Calculated properties

HSE06 with independent particles predicts that gadolinium disulfide (GdS₂) [P2₁/c, #14] has an electronic contribution to the relative permittivity from HSE06 bands at the independent-particle level of 7.74 and an absorption coefficient α at λ = 193 nm from the HSE06 band structure of 130.32 per μm.
HSE06 with independent particles predicts that BaMnAsF [P4/nmm, #129] has an electronic contribution to the relative permittivity from HSE06 bands at the independent-particle level of 6.22 and an absorption coefficient α at λ = 248 nm from the HSE06 band structure of 73.11 per μm.
HSE06 with independent particles gives ZnTe [F-43m] an electronic contribution to the relative permittivity from HSE06 bands at the independent-particle level of 6.98 and an absorption coefficient α at λ = 248 nm from the HSE06 band structure of 71.06 per μm. Measurements on it find an electronic permittivity of 7.28.
HSE06 with independent particles gives Ga2SnTe [I-42d] an electronic contribution to the relative permittivity from HSE06 bands at the independent-particle level of 12.92 and an absorption coefficient α at λ = 248 nm from the HSE06 band structure of 133.95 per μm.
HSE06 with independent particles predicts that Ag₂BeSnS₄ [I4̄2m, #121] has an electronic contribution to the relative permittivity from HSE06 bands at the independent-particle level of 5.82 and an absorption coefficient α at λ = 248 nm from the HSE06 band structure of 46.83 per μm.
HSE06 with independent particles gives CuCrF6 [R-3] an electronic contribution to the relative permittivity from HSE06 bands at the independent-particle level of 5.42 and an absorption coefficient α at λ = 193 nm from the HSE06 band structure of 25.61 per μm.
HSE06 with independent particles gives wurtzite-derived orthorhombic zinc tin nitride [Pna2₁, #33] (wavelength: 589) an electronic contribution to the relative permittivity from HSE06 bands at the independent-particle level of 5.67.
HSE06 with independent particles gives Ca₃SnSe₄ [P4/mmm, #123] an electronic contribution to the relative permittivity from HSE06 bands at the independent-particle level of 9.39 and an absorption coefficient α at λ = 193 nm from the HSE06 band structure of 100.02 per μm.